Calculated properties

r2SCAN meta-GGA gives orthorhombic Ru$_2$CoAgAl$_6$ [Amm2] (5 GPa) a volume of 13 Å^3/atom.

r²SCAN+D3(BJ) gives 1T-PtSe$_2$ (remark: without LO-TO splitting) an ω$_{max}$(Γ) of 228 cm⁻¹.

DFT (PBEsol) predicts that trigonal Al$_4$N$_2$AsBi [P3m1] (10 GPa) has a volume of 15 Å^3/atom.

DFT (PBEsol) gives TiNi2Pd [P4/mmm] a heat of formation of -0.5 eV per atom.

DFT (PBEsol) predicts that NiPtFe$_{2}$N [No. 123] (at a pressure of 10 GPa) has a net spin moment of 1.2 Bohr magnetons per atom.

PET-OMat-S (machine-learned potential) predicts that hexagonal EuFe$_5$ [P6/mmm] has a min. optical phonon freq. at Γ (imag. as negative) of 89.13 cm⁻¹.

r2SCAN meta-GGA predicts that tetragonal Sr$_4$PBiS [I4mm] (1 GPa) has an effective mass of electrons of 0.15 m_0.

HSE06 hybrid DFT gives tetragonal Na$_2$SiMoN$_4$ [I$\bar{4}$] (keeping the Na$_2$GeMoN$_4$ lattice) a theoretical direct gap E$_g$,dir of 3.616 eV, a hole effective mass (harmonic mean over directions) of 1.697 m_0, a VRH shear modulus G of 50.55 GPa, an isotropic Young's modulus in the Voigt–Reuss–Hill (VRH) scheme of 121.7 GPa, an elastic stiffness c11 of 137.7 GPa and an elastic stiffness c12 of 11.48 GPa.

r2SCAN meta-GGA predicts that trigonal ZnPbTeO$_6$ [P312] has a heat of formation of -1.2 eV per atom.

PET-OMat-S (machine-learned potential) gives tetragonal VRu$_8$ [I4/mmm] a volume of 14 Å^3/atom.

RPA@r²SCAN predicts that monoclinic BaSiSb$_2$O$_8$ [C2/m] has a heat of formation of -2.0 eV per atom.

EAM (force field) gives Mo2Ag3Co3 [Amm2] (-1.5% uniaxial strain along [010]) an energy relative to the unstrained structure of 1.396 meV per atom and a uniaxial tensile stress (negative in compression) of -2.025 GPa.

DFT (PBEsol) predicts that monoclinic FeCo$_2$Pt$_4$Ni [P2/m] (-1% biaxial strain parallel to (100)) has a volume of 13 Å^3/atom.

r2SCAN meta-GGA gives tetragonal Sc$_4$ZrAg [P4/mmm] (+1.6% biaxial strain parallel to (001)) an out-of-plane strain ε$_⊥$ for the (001) orientation of -1.879 %.

When unstrained P (white (cubic), I-43m) is measured, the density is 1.82 g/cm³. r²SCAN+D3(BJ) predicts that A7 P [R-3m] (+1% uniaxial strain along [1-100]) has a unit-cell parameter a of 3.462 Å, a c of 9.032 Å, a ρ$_{calc}$ of 3.316 g/cm^3, a mean nearest-neighbour distance of 2.281 Å, a shortest center-to-vertex distance in the P coordination polyhedron of 2.281 Å and a distance from phosphorus to the furthest atom in its first coordination sphere of 2.309 Å.

r²SCAN+D3(BJ) predicts that C50H48N6S2 [P-1] (remark: doubtful: the cell isn't fully relaxed) has a hole effective mass (harmonic mean over directions) of 2.256 m_0, a VRH shear modulus G of 3.68 GPa, an isotropic Young's modulus in the Voigt–Reuss–Hill (VRH) scheme of 9.75 GPa and a VRH Poisson's ratio of 0.323.

As measured, unstrained InSe (P63/mmc) has a band gap of 1.27 eV (300 K, optical absorption). evGW@r²SCAN predicts that beta-InSe (uniaxial strain ε = +1% along [0001]) has a theoretical direct gap E$_g$,dir of 1.629 eV.

LMBJ predicts that monoclinic C$_6$N$_4$ [P2$_1$/c] (4 GPa) has a theoretical electronic band gap of 2.2 eV.

DFT (PBEsol) predicts that rhombohedral GeTeF$_6$ [R$\bar{3}$] (15 GPa) has a volume of 12 Å^3/atom.

DFT-LDA predicts that Mo2As2P [Cm] (remark: doubtful: it includes the strain energy of another functional's geometry) has an energy relative to the Imm2 ordering with 30% unlike pairs of -26.25 meV per atom.

revTPSS predicts that orthorhombic Cu$_4$CdHgBr$_8$ [Amm2] has a theoretical direct gap E$_g$,dir of 0.334 eV.

rVV10 predicts that C4H10N2S4 [P21/c] (at 6 GPa) (remark: doubtful: the k-mesh, or the interpolation on it, may be too coarse) has a volume of 9 Å^3/atom.

B3LYP gives triclinic C$_4$H$_5$NO$_4$S [P$\bar{1}$] a theoretical direct gap E$_g$,dir of 5.348 eV.

SevenNet-l3i5 (machine-learned potential) gives monoclinic MnCo$_2$Se$_4$ [C2/m] a bulk modulus B$_0$ of 68 GPa.

WC gives rhombohedral Sn$_2$SiC [R3m] a volume of 20 Å^3/atom.

r2SCAN meta-GGA predicts that HfZrCo2B6 [C2/m] has a density of states N(E) averaged over approximately E$_F$ ± 0.4 eV of 0.217 states/eV per atom.

r2SCAN meta-GGA gives triclinic V$_2$MoO$_8$ [P1] (P1 site ordering) an effective mass of electrons of 1.00 m_0.

Measurements on PbGeTeO6 (P312) find a static permittivity of 21 (trigonal layered, ordered Ge/Te octahedra, ceramic, along c, 300 K, dielectric measurement). DFT (PBEsol) predicts that trigonal PbGeTeO$_6$ [P312] has a low-frequency dielectric constant of 17.

DFT-LDA gives hexagonal CsRbLa$_2$O$_4$ [P$\bar{6}$m2] (uniaxial strain ε = -1% along [1$\bar{1}$00]) an energy relative to the unstrained structure of 0.827 meV per atom and a uniaxial tensile stress (negative in compression) of -1.330 GPa.

In experiments on AgInSe2 (I-42d), the highest zone-centre phonon is 219 cm⁻¹ (single crystal, polarised far-infrared reflectivity at room temperature). DFT (PBEsol) predicts that AgInSe2 [P3m1] (remark: without LO-TO splitting) has an ω$_{max}$(Γ) of 212 cm⁻¹.

WC predicts that trigonal Co$_2$PtNi$_3$ [P3m1] (-2.4% biaxial strain parallel to (0001)) has a net spin moment of 0.9 Bohr magnetons per atom.

MS0 predicts that tetragonal FeGe$_2$ [P4/mmm] (magnetic moments reversed on every other (001) plane) has a volume of 15 Å^3/atom.